Computed values

Calculations on cubic Ba2GaSbO6 (space group Fm-3m) with an optimally tuned hybrid with spin-orbit coupling yield a theoretical energy band gap of 2.83 eV. With HSE (33% exact exchange), we obtain for SnO:Li (N_Li = 10^19.15 cm⁻³, T_growth = 540 °C, anion share = 1) an acceptor level above the valence band maximum of 0.0606 eV. With r2SCAN meta-GGA, we obtain for the (103) surface of BaPd2Ge2 (space group I4/mmm) a specific surface energy of 0.63 J m⁻². With r2SCAN meta-GGA, we obtain for a (101)-oriented surface of tetragonal Au2Hg2Pb (space group I4/mmm) (remark: perhaps lowered by a distortion) a specific surface energy of 0.37 J m⁻². With r2SCAN meta-GGA, we obtain for BaPbGaF7 (space group C2/m) a theoretical energy band gap of 6.07 eV. With GGA-PBEsol, we obtain for trigonal Th2N2Te (space group P-3m1) (compare: structure) a volume V from the PBE functional revised for solids (PBEsol) of 21.28 Å3/atom and a PBEsol formation energy of -1.794 eV per atom. Measurements on Th2N2Te (I4/mmm) find a volume of 21.81 Å³/atom (diffraction). With r2SCAN meta-GGA, we obtain for tetragonal ZrCuSiP (space group P4/nmm) a net spin moment of 0.00 μB/atom. With GGA-PBE, we obtain for tetragonal PtCu (space group P4/mmm) a net spin moment of 0.00 μB/atom. With GGA-PBE, we obtain for tetragonal RhHg2 (space group P4/mmm) a net spin moment of 0.00 μB/atom. Calculations on a (21-31)-oriented surface of rhombohedral Ba2SrPd2 (space group R-3) with r2SCAN meta-GGA yield a specific surface energy of 0.53 J m⁻². Calculations on monoclinic Ba2AuAl (space group P2_1/m) with r2SCAN meta-GGA yield a density ρ of 5.81 g/cm^3, an energy relative to the most stable decomposition products of 39 meV/atom, a cohesion energy of 3.27 eV per atom and a density of states at the Fermi level of 0.64 per eV per atom. With our DFT code (PBE-D3), we obtain for Mg2(bicyclopentanedicarboxylate)(bicyclopentanedicarboxylate)(pyrazine) an Eb(NF3) of 16.8 kJ mol⁻¹, an Eb(CHF3) of 34.5 kJ mol⁻¹, a density ρ of 0.719 g/cm^3 and a maximum free sphere diameter Df of 4.3 Å. Calculations on triclinic sodium tetrasilicate (space group P1) with r2SCAN meta-GGA yield a theoretical energy band gap of 5.27 eV. Calculations on YTaON2 (space group Cmcm) with r2SCAN meta-GGA yield a density ρ of 8.72 g/cm^3 and a cohesion energy of 7.07 eV per atom. With r2SCAN with independent particles and G0W0's gap, at long wavelengths, we obtain for monoclinic ordered Sr0.75Ca1.25HfO4 (space group C2) (gap: G0W0, wavelength: 589, thickness: 500) a zero-frequency IPA refractive index n(0) of 1.80 and an IPA birefringence Δn(0) in the static limit of 0.010. Calculations on the cation-first junction between AlGaAsSb and underlying Ga3InAs4 held at +1% strain with our DFT code (PBE) (remark: positive if it keeps its carrier in the second material) yield a valence-band discontinuity ΔEV of -0.147 eV and a ΔEc of 0.445 eV. With evGW0, we obtain for cubic strontium aluminum niobate (space group Fm-3m) a theoretical energy band gap of 5.43 eV. Calculations on HfO2: the (−111) surface of monoclinic HfO2 with 2 F and 2 H added, and 1 O removed, structure 392f44 with our DFT code (PBEsol) yield an E − E_initial of -1.87 eV. Calculations on ZnTe:P (N_P = 10^16.89 cm⁻³, T_growth = 450 °C, anion share = 0.31) with VASP (PBEsol) (remark: an upper limit) yield a log₁₀ of the concentration of compensating charges in cm⁻³ of 12. With r2SCAN+rVV10, we obtain for orthorhombic PbThF8 (space group P2_12_12) an atomic volume of 12.5 Å3/atom. Calculations on the Hg impurity in GaN with HSE06 with charge correction, and PBE+U band edges corrected to HSE06 yield an energy level above the valence-band maximum (VBM) of 0.9975 eV and a PL energy of 2.06 eV. With r2SCAN meta-GGA, we obtain for the H interstitial in tetragonal Mg2Rh (space group I4/mmm) a binding energy of a single interstitial H atom of 0.30 eV, a partial atomic volume of a single added H atom of 5.6 Å³ and a change in total magnetization of the cell upon insertion of one H atom of 0.00 μ_B. With r2SCAN meta-GGA, we obtain for orthorhombic LiI·H2O (space group Imma) a density ρ of 3.24 g/cm^3 and a cohesion energy of 3.29 eV per atom. As measured, LiI(H2O) (phase not stated) has a density of 3.13 g/cm³. Calculations on a (10-14)-oriented surface of rhombohedral Ba2CuO2I (space group R-3m) with r2SCAN+rVV10 yield a specific surface energy of 0.45 J m⁻².